Calculated properties

rhombohedral Co1 Ni1 O3 in R-3, #148 by DFT (PBEsol) → cell volume per atom 8.6 Å³/atom
monoclinic C₆H₈N₈O₈ in C2/m, #12, at 3 gigapascals by rVV10 → calculated minimum vertical band gap 1.077 eV
tetragonal CaCN₂ (calcium cyanamide) in I-42d, #122 by DFT (PBEsol) → cell volume per atom 19.0 Å³/atom [expt.: CaCN2 (R-3m): volume = 14.54 Å³/atom (diffraction)]
hexagonal Ag1 Au1 Cs2 Se2 in P-6m2, #187 by DFT (PBEsol) → elastic tensor component C44 13.63 GPa, Poisson's ratio from the Hill-averaged bulk and shear moduli 0.299, polycrystalline P-wave velocity 2.922 km s⁻¹, v_t (polycrystal) 1.565 km s⁻¹, Debye temperature (elastic) 165.6 K
tetragonal Ag1 In2 Li1 Se4 in I-4, #82 by DFT (PBEsol) → cell volume per atom 26.5 Å³/atom
tetragonal Cu4 Sc3 in I4/mmm, #139, (001) plane strained biaxially by -0.8% by DFT (PBEsol) → calculated E_g 0.00 eV
1T-vanadium diselenide, at 0.5 gigapascals by r²SCAN+D3(BJ) → N(E) within ~0.2 eV of E_F 0.517 states/eV per atom, average v_F 1.776 10⁵ m/s, spin polarisation in the vicinity of the Fermi level 82.96 %, Hill shear modulus 10.63 GPa, polycrystalline Young's modulus (Hill) 29.49 GPa, elastic tensor component C11 83.25 GPa
cubic CaF₂ (calcium fluoride) in Fm-3m, #225, (110) plane strained biaxially by +3% by DFT (PBEsol) → calculated minimum vertical band gap 7.195 eV [expt.: unstrained CaF2 (fluorite, Fm-3m): smallest direct gap = 11.7 eV (single crystal, Γ15-Γ1 interband transition, above exciton peak, reflection spectra)]
Ba2CaS3 in P-3m1 by r2SCAN meta-GGA → elastic tensor component C33 83.07 GPa, elastic tensor component C44 37.19 GPa, Poisson's ratio from the Hill-averaged bulk and shear moduli 0.254, polycrystalline P-wave velocity 4.764 km s⁻¹, v_t (polycrystal) 2.735 km s⁻¹, Debye temperature (elastic) 292.4 K
TlPbGeO3F in P-6m2, at 5 GPa by HSE06 hybrid DFT → volumetric strain -9.154 %
hexagonal PuBr₃ (plutonium tribromide) in P6₃/m, #176 by DFT (PBEsol) → magnetic moment per atom 1.25 μB per atom
hexagonal Ge3 V5 in P6₃/mcm, #193, (0001) plane strained biaxially by -3% by DFT (PBEsol) → magnetic moment per atom 0.09 μB per atom
trigonal Cd3 Se5 Te1 Zn3 in P3m1, #156, (0001) plane strained biaxially by +0.8% by GLLB-SC → hole effective mass (harmonic mean over directions) 0.303 mₑ
C5H12N2S in P21/c, at 2 GPa by DFT-LDA → calculated minimum vertical band gap 3.781 eV
Pt2GeSi2 in P63/mmc, on the lattice of Pt2SnSi2 by r2SCAN meta-GGA → average nearest-neighbour interatomic distance 2.509 Å, mean distance between the germanium site and the 6 closest atoms 2.757 Å
tetragonal Ba3 In2 O6 in I4/mmm, #139, (001) plane strained biaxially by -2.4% by vdW-DF2 (remark: doubtful) → spectral reflectance at 589 nm 13.87 %, real part of the complex refractive index at 589 nm 2.174
monoclinic Co2 Ir3 Rh1 W4 in C2, #5 by DFT (PBEsol) (remark: doubtful) → N(E) within ~0.2 eV of E_F 0.894 states/eV per atom
monoclinic B2 Mn5 in C2/c, #15 by vdW-DF → magnetic moment per atom 0.28 μB per atom
BaAl2TiO6 in I-42m by DFT (PBEsol) → calculated minimum vertical band gap 1.813 eV
CrFeIr2 in Pmmm, +3% biaxial strain in the (001) plane by PBEsol+DMFT → maximum long-time d-shell magnetic moment in the paramagnetic phase 1.699 Bohr magnetons, highest instantaneous on-site magnetic moment of the d electrons 2.354 Bohr magnetons, quasiparticle mass enhancement 2.700
monoclinic Cd1 Cu2 Se1 Sn1 Te3 in Cm, #8 by MACE-MPA-0 (machine-learned potential) → cell volume per atom 29.7 Å³/atom
orthorhombic Au1 O2 Sr1 in Cmmm, #65 by r2SCAN meta-GGA → N(E) within ~0.2 eV of E_F 0.058 states/eV per atom
tetragonal C6 Si5 Zr1 in P-4m2, #115 by SCAN → hole effective mass (harmonic mean over directions) 0.612 mₑ
orthorhombic Co3 Fe1 Ge1 in Cmcm, #63 by r²SCAN+rVV10 → magnetic moment per atom 1.51 μB per atom